* CoV intermetallic [Pm-3m, #221], +1% [110] uniaxial strain, lateral dimensions fixed: LAK DOS within ~0.2 eV of E_F 0.348 states/eV per atom, ⟨v_F⟩ 2.597 10⁵ m/s, spin polarization around the Fermi energy 76.52 %, maximum spin magnetic moment on a single atom 1.787 μ_B, E_strained − E_unstrained 1.182 meV per atom, uniaxial stress σ (positive in tension) 3.363 GPa
* InSb [Pmna]: N12 mean atomic volume 26.9 Å³ per atom [measured: InSb (F-43m): volume = 33.85 Å³/atom (diffraction)]
* Hg2Cd3Se4Te [Imm2, #44], (100) in-plane biaxial strain of -1%: HSE12 calculated E_g (direct) 0.832 eV
* bismuth indium iron oxide BiIn2FeO6 [R3, #146]: DFT (PBEsol) (remark: not the ground state) ΔH_f -1.35 eV/atom
* rubidium copper zinc sulfide RbCuZnS2 [Cmme, #67]: PET-OMAD-S (machine-learned potential) Voigt–Reuss–Hill shear modulus 11.19 GPa, E_Hill 29.21 GPa, Poisson's ratio (Hill) 0.305, polycrystalline longitudinal sound velocity 3.109 km/s, aggregate shear-wave velocity V_S 1.647 km/s, θ_D^el 194.3 K
* MnCo4Pd intermetallic [P3m1, #156]: PET-OMat-S (machine-learned potential) (remark: without LO-TO splitting) ω_max(Γ) 280 cm^-1
* Sr2BaAsPO8 [R3m, #160]: DFT (PBEsol) onset of the high-absorption region (α ≥ 10/μm) 5.516 eV, R(589 nm) 10.05 %, index of refraction n for 589 nm light 1.929, imaginary refractive index (589 nm) 0.000, index of refraction n for 193 nm light 2.471, imaginary refractive index (193 nm) 0.570
* Ti8Fe6IrPt intermetallic [I4/mmm, #139], ε_biax = -3% in the (110) plane, all other strains zero: DFT (PBEsol) calculated energy band gap 0.00 eV
* CmSe2 [Fm-3m, #225]: PBEsol+U net magnetization 2.17 Bohr magnetons per atom
* Ti4FePd3 [P4/mmm]: DFT (PBEsol) ΔH_f -0.53 eV/atom
* NaYO2 [R-3m]: HSE06 hybrid DFT calculated E_g (direct) 6.001 eV
* lead tin mercury telluride Pb2Sn3HgTe6 [C2/m, #12]: DFT (PBEsol) DOS within ~0.4 eV of E_F 0.311 states/eV per atom
* InAlBSb3 [Cm, #8], ordered, space group Cm, 57% unlike pairs: DFT (PBEsol) mean atomic volume 26.6 Å³ per atom
* lead magnesium sulfide Pb3MgS4 [Pmm2, #25]: PET-OMat-S (machine-learned potential) mean atomic volume 25.8 Å³ per atom
* CO2 [Cmce, #64], at p = 2 GPa: r2SCAN meta-GGA average electron effective mass 0.72 m_e
* titanium molybdenum tantalum silicide TiMo2TaSi4 [Pmm2, #25]: vdW-DF3-opt1 (remark: doubtful: it includes the strain energy of another functional's geometry) ΔH_f -0.32 eV/atom
* cesium gallium selenide CsGaSe3 [Cc, #9], strained +3% in shear between [100] and [010]: HSE06 hybrid DFT calculated E_g (direct) 2.901 eV, E_strained − E_unstrained 0.658 meV per atom, tangential stress 0.195 GPa [measured: CsGaSe3 (P21/c): optical gap = 2.17 eV (at an unstated temperature, by diffuse reflectance, on a powder)]
* gallium indium nitride GaIn3N4 [Imm2, #44]: SevenNet-l3i5 (machine-learned potential) mean atomic volume 14.5 Å³ per atom
* Cs2TaOBr5 [I4mm], at 6 GPa: HSE06 hybrid DFT unit-cell edge length a 6.958 Å, length of lattice vector c 10.16 Å, density 5.820 g/cm³, nearest-neighbor distance averaged over all atoms 2.587 Å, shortest center-to-vertex distance in the Ta coordination polyhedron 1.740 Å, longest Ta bond length in the first coordination shell 1.740 Å
* Ba2SnO2Te2 [P21/m, #11]: SevenNet-0 (machine-learned potential) mean atomic volume 35.7 Å³ per atom
* delafossite AgAlO2 [R-3m, #166]: SCAN average electron effective mass 0.52 m_e
* NaSrHgBi intermetallic [F-43m, #216], ε_biax = -4.5% in the (001) plane, all other strains zero: HSE06 hybrid DFT calculated energy band gap 0.55 eV
* Co3Ag2Cu2 [I4mm]: DFT-LDA (remark: doubtful: it includes the strain energy of another functional's geometry) ΔH_f 0.30 eV/atom
* BaFePtP2 [F222]: HSE12 DOS within ~0.4 eV of E_F 0.306 states/eV per atom, maximum spin magnetic moment on a single atom 3.147 μ_B